How well do first-principles methods describe C10H9BrRu (P21/m)?

### Volume
| source | value | notes |
|---|---|---|
| r²SCAN+rVV10 | 10.14 Å³/atom | calculated |
| lab | 10.49 Å³/atom | 100 K, diffraction |